Calculations on a freestanding sheet of GaSe (gallium(II) selenide) with GGA-PBE yield a calculated E_gap of 1.8 eV.

With GGA-PBEsol, we obtain for TaNbCN in Pmm2 (+2% uniaxial strain along [010], other dimensions held) a calculated E_gap of 0.0 eV.

Measurements on SnGe3Te4 (alloy, R3m) find a bulk modulus of 34 GPa (resonant ultrasound spectroscopy at room temperature). With MACE-MPA-0 (machine-learned potential), we obtain for SnGe3Te4 in C2/m a compression modulus of 45 GPa.

Experimentally, GaTe (C2/m) has a formation enthalpy of -78 kJ/mol (298 K, calorimetry). Calculations on GaTe (gallium(II) telluride) in R3m, rhombohedral with rev-vdW-DF2 yield an enthalpy of formation of -0.3 eV atom⁻¹.

Calculations on MgCdGeSiO6 in R3 (-1.5% biaxial strain in the (0001) plane) with GGA-PBEsol yield a volume per atom of 10 Å^3/atom.

With GGA-PBEsol, we obtain for La4O4SSe in P2/m (+1.2% biaxial strain in the (001) plane) a reciprocal of the direction-averaged inverse hole effective mass of 1.100 m0, a strain energy per atom of 2.796 meV/atom and a ⟨σ∥⟩ (tension positive) of 1.978 GPa.

Calculations on AlGaO3 in Pmn2_1, orthorhombic (-0.5% biaxial strain in the (001) plane) with GGA-PBEsol yield a strain energy per atom of 0.574 meV/atom and a ⟨σ∥⟩ (tension positive) of -0.677 GPa.

Calculations on Pb5Ge3O8 in Cm (-2% biaxial strain in the (010) plane) with DFT-LDA yield a calculated smallest valence-to-conduction band gap at the same k-point of 0.694 eV.